At the HSE06@PBE level, trigonal ordered Cd0.625Zn0.375S0.875Se0.125 [No. 156] shows a calculated energy gap of 1.50 eV. At the HSE06@PBE level, BAl2N3 [P3m1] (at 12 GPa) shows a calculated energy gap of 4.35 eV. Experiment gives GeS (Pnma) a band gap of 1.59 eV (single crystal, room-temperature absorption). At the RPBE level, GeS [R3m] (remark: doubtful: it relaxed to a cell whose proportions differ from the given one's by over 8%) shows a calculated energy gap of 0.60 eV. According to PBE, HgZnSTe [R3m] (at 6 GPa) has a calculated energy gap of 0.00 eV. Experiment gives Zn2SiO4 (willemite, R-3) a band gap of 5.4 eV. According to PBEsol, zinc silicate-II has a calculated energy gap of 2.71 eV. According to r2SCAN, GaAl4 [I4/mmm] has a calculated energy gap of 0.00 eV. According to PBEsol, orthorhombic Mo-Ag compound MoAg [No. 65] (-1.2% isotropic strain within the (010) plane) has a calculated energy gap of 0.00 eV. When SiO2 (phase not stated) is measured, the band gap is 9.0 eV (300 K). According to PBE, SiO2 [C2/c] has a calculated energy gap of 5.54 eV. Experiment gives CuGaSe2 (I-42d) a band gap of 1.67 eV (chalcopyrite). At the PBE0 level, chalcopyrite CuGaSe2 [I-42d] shows a calculated energy gap of 2.03 eV. As measured, In0.5Al0.5N (alloy, wurtzite, P63mc) has an optical gap of 2.56 eV (film, sputtered on sapphire, degenerate n-type 10^20-10^21 cm-3, Burstein-Moss shifted). According to HSE06@PBE, hexagonal ordered In0.5Al0.5N [No. 187] has a calculated energy gap of 1.76 eV. At the optB88-vdW level, WMo3Se8 [Imm2] (+1.6% biaxial strain in the (010) plane) shows a calculated energy gap of 0.74 eV. According to HSE06, LiAlC [P63/mmc] has a calculated energy gap of 2.53 eV.